Calculated properties

Q: What does GFN1-xTB (tight binding) give for AlAs?
A: The volume per atom is 21.7 A^3/atom.
Experiment gives it a volume of 22.67 Å³/atom (diffraction).

Task: estimate the SevenNet-0 (machine-learned potential) result for B1 CdO.
Answer: volume per atom 13.7 A^3/atom
In experiments on it, the volume is 12.94 Å³/atom (diffraction).

Task: estimate the DFT-r2SCAN result for alpha-Sn (at p = 2 GPa).
Answer: volume per atom 33.9 A^3/atom
When Sn (Fd-3m) at ambient pressure is measured, the volume is 34.19 Å³/atom (diffraction).

Task: estimate the DFT-PBE result for CaO.
Answer: volume per atom 14.1 A^3/atom
When it is measured, the volume is 13.92 Å³/atom (298 K, diffraction).

Q: What does PET-OMAD-S (machine-learned potential) give for cubic AlAg3 (Pm-3m, No. 221)?
A: The volume per atom is 16.2 A^3/atom.

Q: What does r2SCAN+D3(BJ) give for BN (F-43m)?
A: The volume per atom is 5.8 A^3/atom.
In the lab, it shows a volume of 5.91 Å³/atom (diffraction).

Q: What does DFT (LDA) give for tetragonal RbLiO (P4/nmm, No. 129)?
A: The volume per atom is 14.2 A^3/atom.
Measurements on RbLiO (Pnma) find a volume of 17.11 Å³/atom (diffraction).

Q: What does PET-MAD-S 1.6+D3(BJ) (machine-learned potential) give for zinc-blende CdSe (+1.6% equibiaxial strain in (111))?
A: The volume per atom is 28.9 A^3/atom.
Measurements on unstrained CdSe (P63mc) find a volume of 28.05 Å³/atom (diffraction).

Task: estimate the DFT-PBEsol result for GaN.
Answer: volume per atom 11.4 A^3/atom
As measured, it has a volume of 11.52 Å³/atom (diffraction).

Q: What does DFT-r2SCAN give for CsCl-type ScPt?
A: The volume per atom is 17.8 A^3/atom.
In experiments on it, the volume is 17.48 Å³/atom (diffraction).

Task: estimate the DFT-PBE result for dolomite CaMgC2O6 (R-3, No. 148) (at p = 6 GPa).
Answer: volume per atom 10.5 A^3/atom
When CaMgC2O6 (R-3) at ambient pressure is measured, the volume is 10.69 Å³/atom (diffraction).

Q: What does PBE+D3(BJ) give for wurtzite AlN (P63mc) (-1% biaxial strain in the (0001) plane)?
A: The volume per atom is 10.3 A^3/atom.
In the lab, unstrained AlN (P63mc) shows a volume of 10.43 Å³/atom (diffraction).

Q: What does SCAN give for CdZnS2 (P-4m2) (+1.2% biaxial strain in the (001) plane)?
A: The volume per atom is 22.2 A^3/atom.

Q: What does PET-OMAD-S (machine-learned potential) give for monoclinic Mg3Sb2 (C2/m, No. 12)?
A: The volume per atom is 25.7 A^3/atom.
Measurements on Mg3Sb2 (P-3m1) find a volume of 26.18 Å³/atom (diffraction).

Q: What does DFT-PBE give for VN (P-62m)?
A: The volume per atom is 9.4 A^3/atom.
Experiment gives VN (Fm-3m) a volume of 8.79 Å³/atom (diffraction).

Task: estimate the DFT-PBE result for beta-PbO2.
Answer: volume per atom 14.8 A^3/atom
In experiments on PbO2 (P42/mnm), the volume is 13.88 Å³/atom (diffraction).

Task: estimate the GFN1-xTB (tight binding) result for tetragonal B2NAs (P-4m2, No. 115) (-2% equibiaxial strain in (001)).
Answer: volume per atom 9.3 A^3/atom

Q: What does DFT-PBEsol give for zinc-blende BP (-1% uniaxial strain parallel to [111])?
A: The volume per atom is 11.5 A^3/atom.
Measurements on unstrained BP (F-43m) find a volume of 11.77 Å³/atom (diffraction).

Task: estimate the DFT (LDA) result for trigonal InGaAlP3 (P3m1, No. 156).
Answer: volume per atom 21.5 A^3/atom

Q: What does DFT-r2SCAN give for cubic HfNiGe (F-43m, No. 216)?
A: The volume per atom is 16.4 A^3/atom.

Task: estimate the PET-OMat-S (machine-learned potential) result for cubic ZrN (-0.75% equibiaxial strain in (001)).
Answer: volume per atom 12.0 A^3/atom
Measurements on unstrained ZrN (Fm-3m) find a volume of 11.99 Å³/atom (diffraction).

Q: What does DFT-r2SCAN give for Ti2CGe MAX phase (P6_3/mmc, No. 194)?
A: The volume per atom is 13.3 A^3/atom.

Task: estimate the DFT-PBEsol result for cubic AgCuAl (F-43m, No. 216).
Answer: volume per atom 16.5 A^3/atom

Task: estimate the DFT (LDA) result for PbSe2 (P42/mnm).
Answer: volume per atom 30.1 A^3/atom

Task: estimate the vdW-DF-C09 result for rhombohedral NaN3 (R-3m, No. 166) (starting from the R-3m structure).
Answer: volume per atom 14.3 A^3/atom

Task: estimate the PET-OMAD-S (machine-learned potential) result for AuAg (P4/mmm).
Answer: volume per atom 16.8 A^3/atom

Q: What does DFT-PBE give for tetragonal ZnHgS2 (P-4m2, No. 115)?
A: The volume per atom is 23.3 A^3/atom.

Q: What does DFT-PBE give for blue gold (AuIn2) (+0.5% uniaxial strain parallel to [001])?
A: The volume per atom is 24.8 A^3/atom.
As measured, unstrained AuIn2 (Fm-3m) has a volume of 22.91 Å³/atom (diffraction).

Q: What does DFT-r2SCAN give for rock-salt TiN (Fm-3m)?
A: The volume per atom is 9.5 A^3/atom.
In the lab, TiN (Fm-3m) shows a volume of 9.51 Å³/atom (diffraction).

Q: What does MACE-MPA-0 (machine-learned potential) give for AlNiBN (P4/nmm)?
A: The volume per atom is 9.2 A^3/atom.

Q: What does DFT-PBE give for B2 NiAl?
A: The volume per atom is 12.1 A^3/atom.
Experimentally, NiAl (Pm-3m) has a volume of 11.96 Å³/atom (diffraction).

Q: What does DFT-PBE give for trigonal InAlN2 (P3m1, No. 156) (+1.6% equibiaxial strain in (0001))?
A: The volume per atom is 13.5 A^3/atom.